Cd8S5Se2Te (P3m1, No. 156); rMS-RPBEl (remark: doubtful: the gap is so narrow that the bands may be crossed or inverted); theoretical band gap: 0.10 eV
C30H18 (P21/c), at 2 GPa; HSE06+D3; volume: 8.4 Å³/atom; vs experiment: C30H18 (P21/c) at ambient pressure: volume = 9.30 Å³/atom (100 K, diffraction)
C8H6O4 (P-1, No. 2), 1 GPa; rVV10; lowest optical phonon at the zone centre (negative if imaginary): 69.98 cm⁻¹
Al3B2As5 (Imm2, No. 44); MS0; hole mass (harmonic mean over directions): 0.258 m_e
Hf2SnV2S10 (P-3m1, No. 164), lattice parameters set to Hf2SnV2Se10 values; PBEsol+DMFT; largest lasting moment of a d shell in the paramagnet: 1.161 μB; largest instantaneous moment of a d shell: 1.964 μB; mass enhancement of the quasiparticles: 2.189
C12H28NiP2Se4 (P21/c, No. 14), 6 GPa; DFT (LDA); theoretical smallest direct gap: 0.900 eV
MgCdZn2O4 (I-4m2); DFT (r2SCAN); lattice constant a: 4.437 Å; lattice constant c: 8.673 Å; density: 6.449 g/cm³; mean distance to the nearest neighbour: 2.114 Å
Rb2CdPbTe4 (P42/mcm, No. 132); PET-OMat-S (machine-learned potential); volume: 37.8 Å³/atom
double perovskite La2ZnIrO6, 2.5 GPa; MACE-MPA-0 (machine-learned potential); volume: 12.8 Å³/atom
ReIr3 (P63/mmc); DFT-PBEsol; elastic constant C44: 129.9 GPa; Poisson's ratio (Hill average): 0.302; longitudinal speed of sound in a polycrystal: 5.341 km/s; transverse speed of sound in a polycrystal: 2.844 km/s; elastic Debye temperature: 391.6 K
Nb2V2C3N (R-3m); DFT (r2SCAN); density: 7.008 g/cm³; mean distance to the nearest neighbour: 2.126 Å; lattice constant a: 3.044 Å; lattice constant c: 29.91 Å; mean distance from the Nb site to its 6 nearest neighbours: 2.207 Å
antifluorite Mg2Ge (Fm-3m); SevenNet-0 (machine-learned potential); bulk modulus: 48 GPa; vs experiment: bulk modulus = 54.6 GPa (single crystal, from measured single-crystal elastic constants)
Cs6BiSbSe6 (R3m, No. 160); DFT (LDA); volume: 36.8 Å³/atom
Ga5P2As2Sb (C2, No. 5); hybrid DFT (HSE06); theoretical band gap: 1.69 eV
Zn4C (Pm-3m, No. 221); PET-OMAD-S (machine-learned potential); formation energy: 0.61 eV/atom
C4H4N8 (P21/c, No. 14), 6 GPa; HSE06+D3(BJ); theoretical band gap: 3.04 eV
ordered AlSb0.25As0.75 (Amm2, No. 38); DFT (r2SCAN); mean electron effective mass: 0.21 m_e
MgCdHg4P4 (C2/m, No. 12); MACE-MPA-0 (machine-learned potential); lowest optical phonon at the zone centre (negative if imaginary): -44.47 cm⁻¹
H4MnO2Cl2 (C2/m), -1.5% uniaxial strain along [001]; mBJ (remark: not the ground state; doubtful); hole mass (harmonic mean over directions): 2.586 m_e
K2Li2HfS4 (C2/m, No. 12); HISS; theoretical smallest direct gap: 2.909 eV; shear modulus (Hill average): 25.40 GPa; Young's modulus (Hill average): 63.14 GPa; Poisson's ratio (Hill average): 0.243; longitudinal speed of sound in a polycrystal: 4.652 km/s; transverse speed of sound in a polycrystal: 2.711 km/s
In5GaP4Sb2 (Pm, No. 6); DFT-PBEsol; volume: 27.3 Å³/atom
trimanganese silicide (Pm-3n, No. 223); OFR2; density of states within about 0.2 eV of the Fermi level: 1.281 states/eV per atom; spin polarisation near the Fermi level: 44.76 %; largest spin moment on one atom: 0.788 μB; vs experiment: Mn3Si (Fm-3m): ordered moment = 0.19 μB (single crystal, for Mn, single-crystal neutron diffraction)
C6H6Se4 (P21, No. 4), 1 GPa; HSE06+D3; theoretical band gap: 1.59 eV
Y2Zn2Pb (P4/mbm, No. 127); DFT (r2SCAN); shear modulus (Hill average): 42.60 GPa; Young's modulus (Hill average): 105.6 GPa; elastic constant C11: 121.0 GPa; elastic constant C12: 40.71 GPa; elastic constant C13: 42.62 GPa; elastic constant C33: 115.2 GPa
Ru2CoAl (P4/mmm, No. 123); PET-OMat-S (machine-learned potential) (remark: without LO-TO splitting); highest zone-center phonon frequency: 356 cm-1
ThCr2Si2-type BaPd2As2 (I4/mmm), at 4.5 GPa; DFT (r2SCAN); density of states within about 0.2 eV of the Fermi level: 0.407 states/eV per atom
CV2 (P-3m1, No. 164), (11-20) plane strained biaxially by -1%; DFT (r2SCAN); strain normal to the (11-20) plane: 0.563 %
Zn2SnTe4 (I-42m, No. 121); hybrid DFT (HSE06); theoretical smallest direct gap: 1.404 eV
SrPb2Te3 (P-3m1, No. 164); hybrid DFT (HSE06); elastic Debye temperature: 185.8 K
VCrGaC (P-3m1, No. 164); DFT-PBEsol; elastic constant C33: 345.5 GPa; elastic constant C44: 157.7 GPa; Poisson's ratio (Hill average): 0.225; longitudinal speed of sound in a polycrystal: 7.436 km/s; transverse speed of sound in a polycrystal: 4.428 km/s; elastic Debye temperature: 653.2 K
MnRh2Cd4 (P4/mmm, No. 123); DFT (r2SCAN); elastic Debye temperature: 227.2 K
ordered InAs0.875Sb0.125 (I-42m, No. 121); PBEsol+D3(BJ) (remark: doubtful: it includes the strain energy of another functional's geometry); formation energy: -0.10 eV/atom